Relaxed structures from a DFT study of K on Si's site in Si2ON2 (Cmc21)

They can include metastable forms and reference structures, such as a clean host or a free molecule. Learned potentials proposed many of the starting structures, and made any amorphous part.

A periodic cell (KN32O16Si31, charge +1), relaxed in r2SCAN with forces of up to 0.47 eV/Å left:
80
Lattice="8.8846 -5.5009 0 -8.8846 -5.5009 0 0 -5.5009 -9.712" pbc="T T T"
Si -2.769 -13.006 -9.701
Si 1.482 -9.982 -9.671
O 4.368 -12.549 -9.602
Si 7.421 -10.383 -9.59
O -0.093 -9.74 -9.644
O -4.34 -12.666 -9.478
O 0.015 -15.884 -9.014
N -1.864 -11.727 -8.971
N 1.969 -11.507 -8.981
N -2.356 -14.489 -8.949
N 6.754 -11.793 -8.881
N -6 -10.212 -8.865
N -2.635 -9.01 -8.95
N 2.368 -8.71 -8.942
N -6.499 -11.353 -8.76
Si -1.508 -11.865 -7.284
Si 1.669 -11.805 -7.302
Si 6.069 -9.108 -7.295
Si 2.872 -8.985 -7.29
Si -1.631 -6.408 -7.265
Si -6.009 -9.273 -7.215
O 4.454 -9.318 -7.185
Si -2.882 -9.157 -7.25
Si 1.448 -6.276 -7.214
O 0.089 -12.175 -7.144
O -0.052 -6.825 -7.069
O -4.443 -9.545 -6.931
N 2.551 -13.149 -6.652
N 2.019 -10.297 -6.556
N -2.416 -13.111 -6.521
N -1.899 -10.37 -6.529
N 6.902 -10.391 -6.499
N -2.524 -7.66 -6.491
N 2.493 -7.488 -6.534
N 1.776 -4.792 -6.442
Si 1.637 -10.165 -4.862
Si -6.02 -7.472 -4.906
Si 2.901 -7.392 -4.866
Si 6.029 -7.421 -4.859
Si -1.506 -10.22 -4.85
Si -2.872 -7.513 -4.826
Si -1.651 -4.703 -4.832
Si 1.472 -4.643 -4.79
O 0.054 -9.846 -4.662
O 4.465 -6.999 -4.658
O -4.451 -7.219 -4.602
O -0.088 -4.352 -4.49
N 1.942 -11.731 -4.202
N -1.892 -11.723 -4.087
N -6.404 -8.961 -4.067
N -2.431 -8.998 -4.065
N 6.29 -8.961 -4.111
N 2.557 -8.901 -4.14
N -1.991 -6.228 -4.093
N 1.91 -6.165 -4.132
Si -7.319 -6.275 -2.474
Si 1.521 -6.322 -2.523
Si -2.724 -9.171 -2.382
Si 2.794 -9.126 -2.414
Si 7.393 -6.413 -2.414
Si -1.642 -6.317 -2.436
Si -2.957 -3.581 -2.437
Si 3.006 -3.549 -2.429
O 0.05 -1.362 -2.252
O -4.332 -9.431 -2.155
O -0.028 -6.459 -2.163
O 4.377 -9.324 -2.117
N 1.796 -10.281 -1.838
N 6.392 -7.609 -1.666
N -6.322 -7.542 -1.703
N 2.447 -7.512 -1.74
N -2.092 -4.86 -1.675
N -1.802 -10.402 -1.608
N -2.367 -7.649 -1.647
N 2.231 -4.946 -1.532
Si 3.021 -6.511 -0.514
K 0.38 -8.196 -0.172
Si -5.905 -7.323 -0.073
Si -1.672 -4.69 -0.029
Si -2.933 -1.991 -0.016

A periodic cell (KN32O16Si31, charge -1, net moment 2 μB), relaxed in HSE06 with forces of up to 0.17 eV/Å left:
80
Lattice="8.8846 -5.5009 0 -8.8846 -5.5009 0 0 -5.5009 -9.712" pbc="T T T"
Si -2.877 -12.969 -9.686
Si -1.561 -10.229 -9.689
Si -2.846 -7.516 -9.695
O 4.497 -12.548 -9.568
O -4.424 -12.532 -9.515
Si 7.305 -10.304 -9.499
O 0.018 -9.878 -9.494
N 1.955 -11.702 -9.005
N -6.068 -8.901 -8.993
N 2.56 -8.948 -9.003
N 1.778 -6.473 -8.98
N -1.89 -11.756 -8.939
N -2.507 -9.019 -8.921
N 6.265 -8.991 -8.941
N -2.04 -6.316 -8.856
O -0.185 -15.588 -8.812
Si -1.522 -11.878 -7.26
Si 1.627 -11.826 -7.303
Si -5.972 -9.084 -7.293
Si 2.854 -9.03 -7.302
Si 1.484 -6.286 -7.332
Si -2.847 -9.134 -7.236
Si 5.989 -9.101 -7.249
Si -1.575 -6.361 -7.226
O 0.058 -12.176 -7.065
O -4.418 -9.45 -6.981
O 4.412 -9.338 -6.977
O -0.027 -6.673 -6.873
N 2.554 -13.064 -6.554
N -6.945 -10.295 -6.586
N 1.951 -10.305 -6.57
N 2.471 -7.526 -6.568
N -2.425 -13.115 -6.494
N -1.919 -10.379 -6.494
N 6.837 -10.378 -6.473
N -2.463 -7.645 -6.471
Si 1.628 -10.176 -4.867
Si -5.993 -7.432 -4.876
Si 2.909 -7.416 -4.916
Si 1.581 -4.668 -4.91
Si -1.52 -10.208 -4.822
Si -2.846 -7.484 -4.814
Si 6.058 -7.43 -4.827
Si -1.582 -4.699 -4.844
O 4.486 -7.08 -4.664
O 0.001 -4.384 -4.65
O 0.046 -9.861 -4.628
O -4.415 -7.168 -4.585
N 1.963 -11.708 -4.165
N 2.567 -8.917 -4.162
N 2.001 -6.161 -4.154
N -6.366 -8.95 -4.14
N 6.42 -8.942 -4.069
N -1.961 -6.204 -4.074
N -1.914 -11.697 -4.04
N -2.422 -8.971 -4.035
Si 2.874 -9.12 -2.452
Si 1.644 -6.276 -2.496
Si 2.931 -3.564 -2.473
Si -2.792 -9.154 -2.361
Si 7.404 -6.366 -2.366
Si -7.263 -6.269 -2.441
Si -1.565 -6.337 -2.424
Si -2.846 -3.595 -2.405
O 0.045 -6.553 -2.269
O -4.385 -9.432 -2.19
O 4.47 -9.352 -2.18
O -8.815 -6.759 -2.238
N 1.902 -10.279 -1.827
N -6.294 -7.555 -1.75
N 2.527 -7.533 -1.732
N 1.993 -4.793 -1.701
N -1.847 -10.366 -1.552
N -2.392 -7.629 -1.627
N 6.482 -7.625 -1.631
N -1.964 -4.867 -1.639
K 0.291 -8.485 -0.722
Si 2.951 -7.378 -0.07
Si 2.903 -1.915 -0.079
Si 1.601 -4.665 -0.033

A periodic cell (KN32O16Si31, net moment 1 μB), relaxed in DD-RSH-CAM:
80
Lattice="8.8846 -5.5009 0 -8.8846 -5.5009 0 0 -5.5009 -9.712" pbc="T T T"
Si -2.887 -12.977 -9.7
Si -1.575 -10.232 -9.7
Si -2.817 -7.501 -9.699
O -4.436 -12.609 -9.555
O 4.51 -12.641 -9.592
Si 7.33 -10.297 -9.592
O 0.014 -9.986 -9.525
O -0.102 -15.609 -9.116
N 2.019 -11.69 -8.958
N 2.512 -8.96 -8.967
N -6.158 -8.907 -8.964
N -2.545 -14.474 -8.946
N 6.83 -11.77 -8.872
N -1.949 -11.739 -8.937
N -2.466 -8.997 -8.924
N 1.856 -6.464 -8.939
Si -1.549 -11.857 -7.264
Si 1.629 -11.819 -7.274
Si -5.973 -9.082 -7.263
Si -2.835 -9.111 -7.25
Si 6.006 -9.093 -7.271
Si 2.863 -9.045 -7.279
Si -1.58 -6.35 -7.25
Si 1.509 -6.307 -7.296
O 0.044 -12.124 -7.144
O -4.412 -9.385 -7.04
O 4.428 -9.304 -7.029
O -0.026 -6.622 -6.95
N -6.909 -10.319 -6.556
N -2.419 -13.112 -6.498
N 2.496 -13.084 -6.513
N -1.946 -10.372 -6.494
N 6.856 -10.364 -6.495
N 1.987 -10.322 -6.524
N -2.449 -7.63 -6.48
N 2.44 -7.564 -6.524
Si -5.997 -7.446 -4.853
Si 2.891 -7.425 -4.891
Si -1.582 -4.706 -4.858
Si 1.576 -4.683 -4.891
Si -1.546 -10.215 -4.828
Si 1.602 -10.187 -4.848
Si -2.849 -7.48 -4.83
Si 6.042 -7.452 -4.84
O 4.467 -7.162 -4.671
O 0 -4.439 -4.667
O 0.026 -9.935 -4.641
O -4.423 -7.21 -4.623
N -1.962 -11.701 -4.062
N 1.982 -11.7 -4.114
N -2.423 -8.961 -4.051
N 6.432 -8.95 -4.076
N -6.404 -8.947 -4.111
N 2.506 -8.915 -4.12
N -1.984 -6.198 -4.082
N 2.013 -6.164 -4.12
Si 2.9 -9.038 -2.453
Si 1.611 -6.29 -2.476
Si 2.915 -3.587 -2.458
Si -2.808 -9.134 -2.385
Si -7.32 -6.38 -2.444
Si 7.344 -6.359 -2.397
Si -1.579 -6.335 -2.439
Si -2.843 -3.59 -2.417
O 0.016 -12.212 -2.256
O 0.023 -6.551 -2.272
O -4.4 -9.364 -2.219
O 4.461 -9.3 -2.191
N 1.903 -10.3 -1.944
N -6.366 -7.597 -1.707
N 2.469 -7.55 -1.675
N 2.01 -4.825 -1.676
N -1.93 -10.382 -1.6
N -2.385 -7.627 -1.631
N 6.485 -7.634 -1.637
N -1.994 -4.871 -1.645
K 0.134 -7.954 -0.163
Si 2.904 -1.973 -0.05
Si 2.967 -7.384 -0.036
Si 1.601 -4.689 -0.016

A periodic cell (KN32O16Si31, charge +1, net moment 4 μB), relaxed in DD-RSH-CAM with forces of up to 0.22 eV/Å left:
80
Lattice="8.8846 -5.5009 0 -8.8846 -5.5009 0 0 -5.5009 -9.712" pbc="T T T"
Si -1.569 -10.247 -9.71
O 4.532 -12.644 -9.561
Si 7.147 -10.323 -9.649
O -4.446 -12.643 -9.517
O 0.012 -10.002 -9.517
O -0.188 -15.588 -9.128
N 2.028 -11.686 -8.952
N 2.471 -8.943 -8.952
N 1.893 -6.31 -8.961
N -2.499 -14.468 -8.937
N 2.706 -14.39 -8.948
N -1.948 -11.752 -8.942
N -2.456 -9.015 -8.931
N -2.012 -6.301 -8.898
Si -1.545 -11.865 -7.266
Si 1.63 -11.817 -7.268
Si -5.959 -9.067 -7.251
Si -2.826 -9.127 -7.259
Si 2.863 -9.056 -7.275
Si 6.014 -9.103 -7.25
Si 1.569 -6.312 -7.274
O 0.046 -12.146 -7.162
Si -1.563 -6.377 -7.243
O 4.437 -9.333 -7.072
O -4.401 -9.39 -7.05
O 0.01 -6.625 -7.038
N -2.42 -13.123 -6.501
N 2.499 -13.076 -6.505
N -1.936 -10.38 -6.5
N 6.885 -10.378 -6.51
N -6.892 -10.313 -6.547
N 1.983 -10.321 -6.514
N -2.434 -7.64 -6.491
N 2.475 -7.567 -6.514
Si 2.9 -7.427 -4.87
Si -1.567 -4.716 -4.859
Si 1.588 -4.674 -4.88
Si -1.543 -10.221 -4.834
Si 1.599 -10.182 -4.84
Si -2.854 -7.481 -4.84
Si 6.046 -7.461 -4.841
Si -6.001 -7.432 -4.842
O 4.476 -7.173 -4.655
O 0.009 -4.441 -4.673
O 0.023 -9.925 -4.63
O -4.423 -7.197 -4.628
N -1.948 -11.713 -4.071
N 1.971 -11.694 -4.101
N -2.44 -8.97 -4.068
N 6.429 -8.967 -4.086
N -6.411 -8.93 -4.097
N 2.497 -8.912 -4.1
N -1.968 -6.213 -4.095
N 2.022 -6.157 -4.116
Si -1.565 -6.345 -2.451
Si 1.625 -6.285 -2.472
Si -2.845 -9.119 -2.415
Si 2.904 -9.038 -2.437
Si 7.331 -6.378 -2.413
Si -7.323 -6.349 -2.428
Si -2.849 -3.618 -2.428
Si 2.888 -3.565 -2.444
O 0.035 -6.57 -2.268
O 0.006 -12.16 -2.214
O -4.425 -9.329 -2.205
O 4.459 -9.338 -2.179
N 1.868 -10.262 -1.893
N 6.479 -7.654 -1.654
N -6.394 -7.578 -1.677
N 2.499 -7.534 -1.669
N -1.982 -4.885 -1.654
N 2 -4.815 -1.67
N -1.998 -10.397 -1.62
N -2.39 -7.631 -1.639
K 0.156 -7.94 -0.193
Si -2.893 -7.46 0
Si 2.985 -7.373 -0.027
Si 1.597 -4.689 -0.011
Si -2.817 -2.043 -0.007
Si 2.881 -1.966 -0.024
